Calculated properties

compound	space group	case	method	volume [Å³ per atom]	experiment
SiO2	Ima2, no. 46	(100) plane strained biaxially by +2.25%	non-SCC DFTB (tight binding)	17	unstrained SiO2 (P3221): volume = 12.55 Å³/atom (diffraction)